DFT results

Formula & Symmetry & Theory & Result & expt. \\
\hline
bcc Ni & - & rSCAN & net magnetization 0.61 μB per atom & Ni (bcc, Im-3m): saturation moment per atom = 0.52 μB (film under 3.5 nm thick on GaAs(001)) \\
MgZnO2 & No. 99 & vdW-DF-cx & theoretical lowest direct bandgap 3.005 eV & MgZnO2 (alloy, P63mc): band gap = 4.5 eV (film) \\